Task: estimate the DFT-HSE06 result for Ba8As3PBr4 in R-3m.
Answer: calculated VBM–CBM gap 1.78 eV

Task: estimate the DFT-HSE06 result for La2NICl2 in C2/m.
Answer: calculated VBM–CBM gap 2.98 eV

Task: estimate the DFT-HSE06 result for RbBe2(BO3)F2 in R-3c.
Answer: calculated VBM–CBM gap 7.93 eV
In experiments on RbBe2(BO3)F2 (R32), the optical gap is 8.18 eV (UV absorption edge).

Q: What does DFT-HSE06 give for Y2MgPdO6 in P21/c?
A: The calculated VBM–CBM gap is 3.48 eV.

Task: estimate the DFT-HSE06 result for niobium iodide (NbI5) in P-1.
Answer: calculated VBM–CBM gap 1.30 eV
When NbI5 (phase not stated) is measured, the band gap is 1.0 eV.

Q: What does DFT-HSE06 give for silver gold germanide (Ag2Au6Ge) in Cmmm?
A: The calculated VBM–CBM gap is 0.00 eV.

Task: estimate the DFT-r2SCAN result for the Sc-Al compound Sc8Al in I4/mmm.
Answer: calculated VBM–CBM gap 0.00 eV

Task: estimate the DFT-HSE06 result for LiPr(SO4)2 in P2_1/c (remark: 4f levels left out).
Answer: calculated VBM–CBM gap 7.19 eV

Task: estimate the DFT-r2SCAN result for cerium niobium tungsten nitride (Ce2NbWN6) in P2_1/c.
Answer: calculated VBM–CBM gap 0.00 eV

Q: What does DFT-HSE06 give for Na2Co(HPO3)2 in P2_12_12_1?
A: The calculated VBM–CBM gap is 4.91 eV.

Task: estimate the DFT-r2SCAN result for potassium silver platinum fluoride (KAgPtF6) in P-31c.
Answer: calculated VBM–CBM gap 2.42 eV

Q: What does DFT-HSE06 give for C12H4F6 in C2/c?
A: The calculated VBM–CBM gap is 4.83 eV.

Q: What does DFT-r2SCAN give for sodium lead ruthenium oxide (Na2PbRu3O8) in R3m?
A: The calculated VBM–CBM gap is 0.35 eV.

Task: estimate the DFT-r2SCAN result for the Y-Pt-In-Sn compound Y3Pt3In2Sn in Amm2.
Answer: calculated VBM–CBM gap 0.00 eV

Q: What does DFT-HSE06 give for C7H16N2O4 in P2_1?
A: The calculated VBM–CBM gap is 6.40 eV.

Q: What does DFT-HSE06 give for potassium cobalt oxide (K4CoO4) in P4_2/nmc?
A: The calculated VBM–CBM gap is 3.36 eV.

Task: estimate the DFT-HSE06 result for PbInIO6 in P312.
Answer: calculated VBM–CBM gap 3.06 eV

Q: What does DFT-HSE06 give for C3H11N6O3PS2 in P-1?
A: The calculated VBM–CBM gap is 4.75 eV.

Q: What does DFT-HSE06 give for lanthanum iron nitride (LaFeN3) in C2/m?
A: The calculated VBM–CBM gap is 1.74 eV.

Task: estimate the DFT-HSE06 result for K3AcBi2S6 in C2/m.
Answer: calculated VBM–CBM gap 3.09 eV

Task: estimate the r2SCAN+rVV10 result for lithium thallium uranium telluride (LiTlUTe3) in Cmcm.
Answer: calculated VBM–CBM gap 0.61 eV

Task: estimate the DFT-r2SCAN result for half-Heusler TiNiSn.
Answer: calculated VBM–CBM gap 0.54 eV

Q: What does DFT-HSE06 give for NaAsP2O8 in C2/m?
A: The calculated VBM–CBM gap is 4.56 eV.

Q: What does DFT-HSE06 give for lead cadmium oxide (PbCd2O4) in Pbam?
A: The calculated VBM–CBM gap is 1.16 eV.
In experiments on PbCd2O4 (amorphous), the optical gap is 1.8 eV.